Calculated properties

SnTe, isolated sheet / PBE / lowest zone-center optical phonon frequency (negative if imaginary) 40.51 cm⁻¹
Al7Ga in Cmmm, under uniaxial strain of -2% in the [010] direction / PBE / electronic density of states near the Fermi level (within about 0.2 eV) 0.415 states/eV per atom
LiO6RbTa2 in R32 / PBEsol / E_f -2.66 eV atom⁻¹
Ge5N8Si in Pm / PBEsol / minimum first-shell coordination distance d_min of N 1.738 Å / d_max from N to its first coordination shell 1.872 Å
AgAuCu2Sn2 in I4mm / optB88-vdW / electronic density of states near the Fermi level (within about 0.2 eV) 0.337 states/eV per atom
SSe3V2 in P3m1 / PBE / calculated bandgap 0.00 eV
zinc-blende AlAs in F-43m / GFN1-xTB (tight binding) / mean atomic volume 21.7 Å3/atom [measured: volume = 22.67 Å³/atom (diffraction)]
MgPb2S3 in P-3m1 / PET-MAD-S 1.6 (machine-learned potential) / VRH shear modulus G 32.08 GPa / isotropic Young's modulus in the Voigt–Reuss–Hill (VRH) scheme 82.05 GPa / C11 92.71 GPa / C12 39.70 GPa / C13 46.48 GPa / C33 109.0 GPa
GaAlSe3 in R-3c / PBEsol+D3(BJ) (remark: doubtful: it includes the strain energy of another functional's geometry) / E_f -0.51 eV atom⁻¹
reidite (O4SiZr) / PW91 / mean atomic volume 10.1 Å3/atom [measured: volume = 10.09 Å³/atom (diffraction)]
GaInN2 in P-4m2, under 1.5 GPa / r2SCAN / mean atomic volume 13.2 Å3/atom
rock salt CTi, under 5 GPa / MEAM (force field) / mean atomic volume 10.6 Å3/atom [measured: CTi (Fm-3m) at ambient pressure: volume = 10.13 Å³/atom (diffraction)]
BaHfO6SrTi in F-43m / WC / mean atomic volume 13.2 Å3/atom
Sr2HfGeO6 in Fm-3m / revPBE / calculated bandgap 4.02 eV
ZrTi3Si8 in Cm / PBEsol / electronic density of states near the Fermi level (within about 0.4 eV) 0.278 states/eV per atom
Cd2EuNa in P4/mmm / SevenNet-l3i5 (machine-learned potential) / VRH shear modulus G 8.16 GPa / isotropic Young's modulus in the Voigt–Reuss–Hill (VRH) scheme 20.79 GPa / C11 23.99 GPa / C12 12.28 GPa / C13 10.59 GPa / C33 22.85 GPa
Co2Fe2Pt in R3m / r2SCAN / E_f -0.01 eV atom⁻¹
GeSi3Sn6 in Cm / PBE+D3 (remark: doubtful: it includes the strain energy of another functional's geometry) / E_f 0.11 eV atom⁻¹
Pt2CoIrSi8 in R3m / PET-OMat-S (machine-learned potential) / lowest zone-center optical phonon frequency (negative if imaginary) 31.33 cm⁻¹
Pb3STe2 in I4/mmm, +0.8% (001) biaxial strain / HSE03 / calculated minimum vertical band gap 0.679 eV
BiLuO6Sc2 in R32 / r2SCAN / electron effective mass 0.57 mₑ
SSe3Ti2, isolated sheet, at the lattice parameters of Sn2SSe3 / rev-vdW-DF2 / ionization potential (IP) 6.11 eV
C4HfTa3 in Pm-3m / PBEsol / incompressibility 322 GPa
Si2CGe in Cm, +2% biaxial strain in the (010) plane / rSCAN (remark: doubtful: the k-mesh, or the interpolation on it, may be too coarse) / electronic density of states near the Fermi level (within about 0.2 eV) 0.136 states/eV per atom
TaVSi4 in P2, +1% biaxial strain in the (100) plane / PET-OMAD-S (machine-learned potential) / mean atomic volume 13.7 Å3/atom
CaRuO3 in I4/mcm, on the lattice of SrRuO3 / PBEsol / electronic density of states near the Fermi level (within about 0.2 eV) 0.633 states/eV per atom / spin polarisation in the vicinity of the Fermi level -30.63 % / highest spin moment of any atom 0.918 μB
N8O6ScSi6Y3 in Cm / MACE-MPA-0 (machine-learned potential) / mean atomic volume 11.8 Å3/atom
HgPbSTe in R3m / LDA / lowest zone-center optical phonon frequency (negative if imaginary) 64.69 cm⁻¹
SbSe4V in P-6m2 / PBE+D3(BJ) / E_f -0.26 eV atom⁻¹
NiAs-type CrTe, -1% (0001) biaxial strain / PBEsol / εzz (z normal to the (0001) plane) 1.008 %
Li2Ba2Mg2O5 in P-3m1 / MACE-MPA-0 (machine-learned potential) / VRH shear modulus G 32.36 GPa / isotropic Young's modulus in the Voigt–Reuss–Hill (VRH) scheme 86.25 GPa / C11 109.3 GPa / C12 80.90 GPa / C13 55.21 GPa / C33 178.4 GPa
Ag3AuIn2 in P-6m2, +2.4% (0001) biaxial strain / MACE-MPA-0 (machine-learned potential) / E(ε) − E(0) 8.750 meV per atom / average in-plane stress (σxx + σyy)/2 (tensile > 0) 2.780 GPa